{"formula": "Al₃AgTi₂", "sg": "R3̄m", "xc": "PBEsol+DMFT", "theoretical band gap Eg [eV]": 0.00}
{"formula": "Cd2Al3InO8", "sg": "R-3m", "xc": "HSE06 hybrid DFT", "electron band mass [m_e]": 0.31}
{"formula": "N", "sg": "P42/mnm", "xc": "HSE06+D3", "theoretical lowest direct bandgap [eV]": 9.375, "total-energy difference E − E_Immm [meV atom⁻¹]": -3.48, "lab value": "N2 (Pa-3): optical gap = 8.5 eV (film, 6 K, VUV absorption)"}
{"formula": "MoWFe6Si4", "sg": "I4/mmm", "xc": "MS-B86bl", "density of states within about 0.4 eV of the Fermi energy [states/eV per atom]": 0.469, "excess enthalpy over a mechanical mixture of P4/mmm WFe₃Si₂ and P4/mmm MoFe₃Si₂ [meV atom⁻¹]": -0.811}
{"formula": "Ni₆VTa", "sg": "Cmmm", "case": "uniaxially strained by +1% along [100]", "xc": "HISS", "density of states within about 0.2 eV of the Fermi energy [states/eV per atom]": 0.294, "energy relative to the unstrained structure [meV atom⁻¹]": 0.963, "uniaxial stress (+ tensile, − compressive) [GPa]": 3.056}
{"formula": "Ru2PtPd", "sg": "P4/mmm", "xc": "SevenNet-0 (machine-learned potential)", "single-crystal elastic constant C44 [GPa]": 33.16, "Poisson's ratio from the Hill-averaged bulk and shear moduli": 0.441, "speed of sound (longitudinal, polycrystalline) [km s⁻¹]": 4.543, "polycrystalline shear wave velocity [km s⁻¹]": 1.478, "elastic Debye temperature θD [K]": 204.4}
{"formula": "IrNaAgKH₆", "sg": "F4̄3m", "xc": "r2SCAN+D3(BJ)", "electron band mass [m_e]": 0.54}
{"formula": "ordered Ta₁.₅Nb₀.₅Ni", "sg": "Amm2", "xc": "r2SCAN meta-GGA", "density of states within about 0.4 eV of the Fermi energy [states/eV per atom]": 0.854, "maximum zone-centre vibrational frequency of the computational cell [1/cm]": 239.6, "excess enthalpy over a mechanical mixture of Fmmm Ta₂Ni and Fmmm Nb₂Ni [meV atom⁻¹]": 0.210}
{"formula": "HgAg₂GeS₃Te", "sg": "Cm", "xc": "r2SCAN meta-GGA", "minimum first-shell coordination distance d_min of Hg [Å]": 2.619, "longest Hg bond length in the first coordination shell [Å]": 2.750}
{"formula": "Cd2HgSeTe2", "sg": "Imm2", "xc": "optB88-vdW", "cell volume per atom [Å^3/atom]": 34.0}
{"formula": "AlPt₂", "sg": "Cmc2₁", "xc": "MACE-MPA-0 (machine-learned potential)", "cell volume per atom [Å^3/atom]": 15.4}
{"formula": "MgTe", "sg": "F-43m", "case": "+1% uniaxial strain along [001]", "xc": "PBEsol+D3(BJ)-ATM", "theoretical band gap Eg [eV]": 2.48, "lab value": "unstrained MgTe (F-43m): band gap = 3.5 eV (quoted in the Experimental column of Table 1)"}